First-principles data

compound	symmetry	system	functional	remark	result	experiment
Y2MoO6	C2/c	-	the study of doping limits (r2SCAN, against HSE06's band edges)	-	n-type pinning energy below the CBM -0.044 eV; p-type doping limit above the VBM 1.27 eV	-
Mg2HgZnS4 (magnesium mercury zinc sulfide)	No. 121	-	DD-r2SCANH with spin-orbit coupling	-	difference between the lowest direct and fundamental band gaps (E_dir − Eg) in DD-r2SCANH 0.00 eV	-
SrSbF5	Pbcm	(101) surface	r2SCAN+rVV10	-	surface energy σ 0.50 J/m^2	-
Cu4SiP8	I41/a	-	DFT (r2SCAN)	-	mean atomic volume 16.3 Å3/atom	-
P2Pt3S8	No. 164	-	hybrid DFT (HSE06)	-	mean atomic volume 26.8 Å3/atom	-
Be2P4SiSn	No. 82	-	hybrid DFT (HSE06)	-	theoretical band gap 1.63 eV	-
La5Sb3 (lanthanum antimonide)	No. 193	-	DFT (r2SCAN)	the magnetic order is undecided	site magnetic moment (max.) 0.30 μB; μ0M 0.08 T; abs(P(EF)) 16 %; energy gain of the FM state over the most stable alternative spin configuration 2 meV per magnetic atom	-
Li4Zr3S8 (lithium zirconium sulfide)	No. 213	-	DFT (r2SCAN)	-	elastic shear modulus 29 GPa; Young's modulus E 71 GPa	-
FeIn17Mo3O36	P1	-	DFT (r2SCAN)	-	mean atomic volume 12.2 Å3/atom	-
As2GeK2(001)	No. 72	-	HSE06, as a correction to r2SCAN+rVV10	from the mean of two faces 0.7 eV apart	IP (HSE06) 4.15 eV; electron affinity (EA) from the HSE06 hybrid functional 2.55 eV	-
O15SeZn16	No. 8	-	DFT (r2SCAN)	-	bulk modulus K 139 GPa	-
orthorhombic perovskite strontium stannate	No. 62	-	r2SCAN0	-	mean atomic volume 13.0 Å3/atom	volume 13.07 Å³/atom (diffraction)
Tl5Nb2S4Br9	Immm	-	r2SCAN+rVV10	-	total magnetic moment per atom 0.00 μB per atom	-
Zr2Ta3Ge4 (zirconium tantalum germanide)	No. 62	-	DFT (r2SCAN)	-	mean atomic volume 17.4 Å3/atom	-
intermetallic Ba3Zn2Al	No. 15	-	DFT (r2SCAN)	-	bulk modulus K 24 GPa	-
Cu2MnTe2 (copper manganese telluride)	No. 13	-	r2SCAN+rVV10	-	elastic shear modulus 14 GPa; Young's modulus E 40 GPa	-
Fe4O16Rh3ScZn4	No. 12	-	hybrid DFT (HSE06)	-	theoretical band gap 2.49 eV	-
cerium monosilicide	No. 62	-	r2SCAN+rVV10	the magnetic order is undecided	total magnetic moment per atom 0.00 μB per atom	saturation moment per atom 0.875 μB (orthorhombic FeB-type, single crystal)
Y2AlSe (yttrium aluminum selenide)	No. 63	(010) surface plane	DFT (r2SCAN)	-	surface energy σ 0.56 J/m^2	-
Y6Tl3O2 (yttrium thallium oxide)	No. 139	-	r2SCAN+rVV10	-	total magnetic moment per atom 0.00 μB per atom	-
alpha-lithium boron nitride	-	-	r2SCAN+rVV10	-	enthalpy of formation -0.98 eV/atom	formation enthalpy -534 kJ/mol (give or take 0.029)
NaBiW2O8	I-4	-	HSE06+D3	-	theoretical smallest direct gap 4.72 eV; theoretical E_gap with SO coupling 3.63 eV; density 7.82 g/cm^3; energy above the convex hull of competing phases -5 meV per atom	NaBiW2O8 (alloy, I41/a): band gap 3.6 eV (10 K, optical transmission), band gap 3.47 eV (optical absorption)
Ir2ZnSi (iridium zinc silicide)	No. 123	(001) surface plane	DFT (r2SCAN)	-	surface energy σ 1.70 J/m^2	-
CaGaO(BO3)	Ccc2	gap: HSE06, wavelength: 589, thickness: 500	r2SCAN with independent particles and HSE06's gap, at 589 nm	-	real part of the refractive index at 589 nm (provided the direct gap exceeds the photon energy) 1.64; double refraction at 589 nm (if that is longer than the direct-gap wavelength) 0.030	-
intermetallic Ca2Au3(101)	No. 71	-	DFT (r2SCAN)	-	vacuum work function 2.98 eV	-
intermetallic Hf9W4Co	No. 194	-	DFT (r2SCAN)	-	elastic shear modulus 61 GPa; Young's modulus E 161 GPa	-
intermetallic UCu5Al7	No. 44	-	r2SCAN, from the Fermi surface	-	mean plasma energy ħω_p 3.32 eV	-
AgSSb	No. 62	neutral missing sulfur atom (V(S)), S-rich	DFT (r2SCAN)	-	E_form 1.07 eV	-
omega-titanium	-	-	DFT (r2SCAN)	-	bulk modulus K 106 GPa	bulk modulus 107 GPa (equation of state from high pressure-temperature diffraction)
I8Ni8O48Pb7Zr	No. 5	-	hybrid DFT (HSE06)	-	mean atomic volume 13.3 Å3/atom	-
Ta2NbW8	C2/m	-	DFT (r2SCAN)	-	enthalpy of formation -0.07 eV/atom	-
AsCdIn3Te4	No. 1	start: r²SCAN	GW (G₀W₀@r2SCAN)	-	theoretical band gap 1.53 eV	-